Simulation summary

[SevenNet-0 (machine-learned potential)] CdSnO₃ (cadmium metastannate) (space group R3c): bulk elastic modulus = 148 GPa [measured: CdSnO3 (phase not stated): bulk modulus = 185 GPa]
[PBE+D3(BJ)] TiPI (space group P3m1): bulk elastic modulus = 37 GPa
[PBE] zincblende aluminum arsenide: bulk elastic modulus = 67 GPa [measured: bulk modulus = 77 GPa (zincblende)]
[LDA] Ba2AsTaO6 (space group Fm-3m): bulk elastic modulus = 165 GPa
[Stillinger-Weber (force field)] HgSe (mercuric selenide) (space group F-43m), on the lattice of HgS: bulk elastic modulus = 72 GPa [measured: HgSe (zinc blende, F-43m): bulk modulus = 51.6 GPa (high-pressure elastic constant measurement)]
[PET-MAD-S 1.6 (machine-learned potential)] W2MoTi3Si3 (space group I4mm): bulk elastic modulus = 160 GPa
[PBEsol] ZnSiN2 (space group P3m1): bulk elastic modulus = 184 GPa
[r2SCAN] PtAu (space group R-3m): bulk elastic modulus = 211 GPa
[PET-MAD-S 1.6 (machine-learned potential)] InF₃ (indium(III) fluoride) (space group Pm-3m), on the lattice of ScF3: bulk elastic modulus = 139 GPa
[PET-MAD-S 1.6 (machine-learned potential)] WV₃C₄ (space group P-3m1): bulk elastic modulus = 257 GPa
[PET-OMAD-S (machine-learned potential)] Hf2Zr3NbN6 (space group P3m1): bulk elastic modulus = 245 GPa
[SevenNet-0+D3(BJ) (machine-learned potential)] InGa₃Te₂Se₂ (space group P3m1): bulk elastic modulus = 25 GPa
[MACE-MPA-0 (machine-learned potential)] TaNb3P4 (space group Imm2): bulk elastic modulus = 194 GPa
[PET-OMat-S (machine-learned potential)] Au₂CuInSn₄ (space group P2/m): bulk elastic modulus = 52 GPa
[MACE-MPA-0 (machine-learned potential)] RbLi2CuO2 (space group I4mm) (remark: doubtful: it relaxed to a cell whose proportions differ from the given one's by over 8%): bulk elastic modulus = 52 GPa
[MACE-MPA-0 (machine-learned potential)] TmLi₂In (space group Fm-3m): bulk elastic modulus = 51 GPa
[SevenNet-0 (machine-learned potential)] Mn₆AlGaC₂ (space group P4/mmm): bulk elastic modulus = 147 GPa
[SevenNet-0+D3(BJ) (machine-learned potential)] Cd4S2SeTe (space group P3m1): bulk elastic modulus = 50 GPa
[PBEsol] rutile tungsten dioxide: bulk elastic modulus = 314 GPa
[GFN1-xTB (tight binding)] NbW6 (space group Fmmm): bulk elastic modulus = 281 GPa
[SevenNet-0 (machine-learned potential)] Sc₃AlO₆ (space group R3): bulk elastic modulus = 181 GPa
[PET-MAD-S 1.6 (machine-learned potential)] GaAl₆SbAs₆ (space group Cm): bulk elastic modulus = 64 GPa
[rev-vdW-DF2] TaSnTe4 (space group P2/m): bulk elastic modulus = 29 GPa
[rigid-ion Morse (force field)] Ba₂CaTi₃O₉ (space group Cmm2) (remark: doubtful): bulk elastic modulus = 166 GPa